Computed values

## tetragonal CaHfSb [No. 129]
PET-OMAD-S (machine-learned potential) results
mean atomic volume: 25.4 Å³/atom

## Ba2SrMn2O8 [R-3m]
HISS results
net magnetic moment μ: 0.31 Bohr magnetons per atom

## tetragonal KLi₂VO₄ [No. 121]
HSE12+SOC results
calculated smallest direct gap: 6.040 eV

## Al2B [P-3m1]
DFT-HSE06 results
mean atomic volume: 12.7 Å³/atom

## trigonal GaAl₃AsSb₃ [No. 156], ε = +2.4% along [0001], all other strain components zero
PET-OMAD-S (machine-learned potential) results
strain energy per atom: 5.480 meV per atom
uniaxial stress (tension positive): 2.597 GPa

## Pt5NiSi3 [Amm2]
DFT-r2SCAN results
D(E) averaged from about 0.2 eV below to about 0.2 eV above EF: 0.208 states/eV per atom

## LiZnSeCl [R3m]
DFT-r2SCAN results
conduction-band effective mass: 0.20 m0

## rhombohedral Sb2Te3 [R-3m], +3.6% shear strain between [11-20] and [0001]
MACE-MPA-0+D3(BJ) (machine-learned potential) results
remark: without LO-TO splitting
maximum zone-center phonon frequency (no LO-TO splitting): 173 cm⁻¹
measured: unstrained Sb2Te3 (R-3m): highest zone-centre phonon = 166.4 cm⁻¹ (Raman)